Calculated properties

In the lab, MgSnN2 (alloy, Fm-3m) shows a band gap of 2.3 eV. We ran G0W0 from r2SCAN on MgSnN2 (Pna21) (start: r²SCAN) and found that its least direct gap by G0W0 from r2SCAN is 2.61 eV and its excess of the least direct gap over the band gap by G0W0 from r2SCAN is 0.00 eV.

When Rb₂FeTiO₄ (I4̄) is calculated with r2SCAN+U, the bulk modulus is 56 GPa.

We ran r2SCAN on TiRu₂Te (Fm3̄m) and found that its bulk modulus is 189 GPa.

When double perovskite Cs2AgInF6 (Fm-3m) is calculated with r2SCAN, at 300 K with vibrations, the volume at 300 K with vibrations by r2SCAN is 18.95 Å³ per atom.